Computed values

In experiments on SnAuMg (F-43m), the volume is 21.95 Å³/atom (diffraction). With MACE-MPA-0 (machine-learned potential), we obtain for half-Heusler SnAuMg in F-43m a volume of 23 Å³ per atom.
With DFT-PBE, we obtain for YMnBi2 in I4/mmm (+4.5% biaxial strain in the (100) plane) a density of states within about 0.2 eV of the Fermi level of 0.537 states/eV per atom, a spin polarisation near the Fermi level of -50.70 %, a largest spin moment on one atom of 3.929 μB, an energy relative to the unstrained cell of 25.07 meV/atom and a mean in-plane stress, positive in tension of 3.332 GPa.
Calculations on AlGaSc2O6 in P-6m2 with DFT-HSE06 yield a theoretical smallest direct gap of 5.394 eV.
With HSE06@PBE, we obtain for a two-dimensional (2D) nanosheet of AlBSb2 an electron affinity of 3.6 eV.
Calculations on Ga2In2P3Sb in Cmm2 with DFT-PBE yield a formation energy of -0.2 eV per atom.
Calculations on CoMnRb2F6 in P4/mmm with PBE+U yield a lattice constant a of 4.254 Å and a lattice constant c of 8.475 Å.
With vdW-DF-cx, we obtain for Sb2Te3 in R-3m a lowest optical phonon at the zone centre (negative if imaginary) of 48.85 cm⁻¹.
Calculations on Ti2LaCsS6 in P-6m2 with DFT-PBEsol yield a formation energy of -1.5 eV per atom.
With PBE+D3(BJ), we obtain for In2NP in Pmn2_1 a formation energy of 0.0 eV per atom.
With DFT (LDA), we obtain for YGa2N3 in P3m1 (on the lattice of InGa2N3) a theoretical smallest direct gap of 1.825 eV.
Calculations on Hg2Cd2Cl3I5 in Pmm2 ((001)-plane biaxial strain: +3%, cell clamped out of plane) with HSE06@PBE yield a theoretical smallest direct gap of 2.115 eV.
With revPBE, we obtain for HfPtSi2 in Pmma (remark: doubtful: it includes the strain energy of another functional's geometry) a formation energy of -0.6 eV per atom.
Calculations on Pt2Ni2SiGe3 in Pm with DFT-r2SCAN yield a formation energy of -0.4 eV per atom.
With TASK, we obtain for MgSiNSb in P3m1 (-2% uniaxial deformation along [0001]) a theoretical smallest direct gap of 1.530 eV.
As measured, unstrained SiO2 (hexagonal, P3121) has a band gap of 8.9 eV (direct). With GLLB-SC, we obtain for low cristobalite (SiO2) (-0.5% uniaxial deformation along [001]) a theoretical band gap of 9.7 eV.
Measurements on AgCl (cerargyrite, Fm-3m) find a formation enthalpy of -127.07 kJ/mol, or -0.65849 eV/atom (298 K). Calculations on TlI-type AgCl with DFT-r2SCAN (remark: doubtful: it includes the strain energy of another functional's geometry) yield a formation energy of -0.6 eV per atom.
With CHGNet 0.3.0 (machine-learned potential), we obtain for IrRu4 in P-3m1 a volume of 14 Å³ per atom.
With PET-OMat-S (machine-learned potential), we obtain for paraelectric hexagonal MnYO3 (+1% biaxial strain parallel to (10-10)) an energy relative to the unstrained cell of 1.873 meV/atom and a mean in-plane stress, positive in tension of 2.316 GPa.
In experiments on Nb3P (P42/n), the density is 7.875 g/cm³ (X-ray). With DFT-PBEsol, we obtain for Nb3P in I-42m a density of 7.990 g/cm³, a mean distance to the nearest neighbour of 2.558 Å, a lattice constant a of 10.19 Å, a lattice constant c of 4.959 Å and a mean distance from the Nb site to its first shell of neighbours of 2.951 Å.
Calculations on BiCuTi in P6_3/mmc with SevenNet-l3i5 (machine-learned potential) (remark: doubtful: it relaxed to a cell whose proportions differ from the given one's by over 8%) yield a formation energy of 0.1 eV per atom.
With DFT-PBE, we obtain for a sheet of W2Se3Te (+2.25% uniaxial strain in its plane, at right angles to a shortest lattice vector, other dimensions held) a theoretical band gap of 1.3 eV.
With DFT-PBEsol, we obtain for hexagonal WC in P-6m2 a lowest optical phonon at the zone centre (negative if imaginary) of 590.2 cm⁻¹.
Calculations on Ti2CoNiSi2 in P21/m with DFT-PBE yield a density of 5.681 g/cm³, a mean distance to the nearest neighbour of 2.391 Å, a lattice constant a of 6.142 Å, a lattice constant b of 3.676 Å, a lattice constant c of 6.979 Å and a β of the conventional cell of 90.67 °.
Experiment gives unstrained ZnSe (wurtzite, P63mc) a band gap of 2.8 eV (300 K, direct). Calculations on ZnSe in P6_3mc (at the lattice parameters of ZnS) with DFT-PBE yield a theoretical smallest direct gap of 1.859 eV.
With PET-MAD-S 1.6+D3(BJ) (machine-learned potential), we obtain for Al3GaP3As in Cm (+1% biaxial strain parallel to (001)) a volume of 21 Å³ per atom.
Measurements on unstrained SnO2 (rutile, P42/mnm) find a band gap of 3.5 eV. With GW (G₀W₀@PBE), we obtain for rutile SnO2 in P4_2/mnm (+3% biaxial strain parallel to (001)) a theoretical smallest direct gap of 2.399 eV.
As measured, unstrained RuBaO3 (4H, P63/mmc) has a = 5.73, c = 9.5 Å (ceramic). With DFT-PBEsol, we obtain for four-layer hexagonal RuBaO3 (+3% biaxial strain parallel to (0001)) a lattice constant a of 5.845 Å, a lattice constant c of 9.272 Å, a density of 6.934 g/cm³, a mean distance to the nearest neighbour of 2.175 Å, a shortest distance from O to its first shell of neighbours of 1.993 Å and a longest distance from O to its first shell of neighbours of 1.996 Å.
Experimentally, MoSSe (P3m1) has a band gap of 1.96 eV (film, 1 layer, 13 K, scanning tunnelling spectroscopy). Calculations on MoSSe in P-6m2 with HSE06@PBE yield a theoretical band gap of 1.2 eV.
With SevenNet-0 (machine-learned potential), we obtain for InAuO3 in C2/c a formation energy of -0.8 eV per atom.
Calculations on MnRb2F6 in Fm-3m (+0.8% biaxial strain parallel to (111)) with DFT-PBEsol yield a magnetic moment of 0.3 μB per atom.
When unstrained LaAlO3 (R-3c) is measured, the band gap is 5.6 eV (single crystal, optical measurement). Calculations on rhombohedral LaAlO3 in R-3c (+1.6% biaxial strain in the (0001) plane, other dimensions held) with DFT-PBE yield a theoretical band gap of 4.1 eV.
Calculations on VTaN2 in P-6 with TPSS (remark: doubtful) yield a density of states within about 0.4 eV of the Fermi level of 0.226 states/eV per atom.